Calculated properties

Formula, Symmetry, Functional, Remark, Result, experiment
(H3O)AlF4, P21, r²SCAN+rVV10, -, crystallographic density Dx 2.41 g/cc; decomposition energy ΔEd (compound minus competing phases) 13 meV per atom; atomization energy per atom 4.39 eV/atom, -
GeS₂OF₆, "P1, #1", HSE, -, calculated E_gap 4.36 eV, -
C₂₀Sb₃O₂F₅, "P1, #1", r²SCAN+rVV10, -, heat of formation -0.69 eV/atom, -
CaZn₂, "Fd3̄m, #227", r²SCAN, -, crystallographic density Dx 4.82 g/cc; decomposition energy ΔEd (compound minus competing phases) 42 meV per atom; DOS at EF 0.50 per eV per atom, -
BeB₂, "F4̄3m, #216", GGA-PBE, -, average volume per atom 6.7 Å³/atom, -
CuFe₂S₆, "Pnnm, #58", GGA-PBE, -, calculated E_gap 0.00 eV, -
Zn₂Mn₃O₈, "R3̄m, #166", r²SCAN+U, the magnetic order is undecided, largest atom-resolved magnetic moment 2.61 Bohr magnetons; magnetic polarization J 0.00 T; energy advantage of parallel spin alignment over the best alternative arrangement 0.0 meV per magnetic atom, -
Lu₂BiZrO₄, "P4/mmm, #123", r²SCANh, -, heat of formation -3.18 eV/atom, -
NiP₂, "Pnnm, #58", r²SCAN, -, calculated E_gap 0.00 eV, "NiP2 (monoclinic, C2/c): band gap 0.5 eV (polycrystal, thermal gap extrapolated to 0 K, resistivity vs temperature)"
TmAgF₄, "Pmn2₁, #31", r²SCAN, -, crystallographic density Dx 7.56 g/cc; decomposition energy ΔEd (compound minus competing phases) 2 meV per atom, -
monoclinic double perovskite Lu₂NiMnO₆, -, r²SCAN, -, magnetic moment 0.00 μ_B/atom, "saturation moment per atom 0.52 μB (2.5 K, magnetometry)"
MnBr2, P-3m1, r²SCAN, -, magnetic moment 0.00 μ_B/atom, -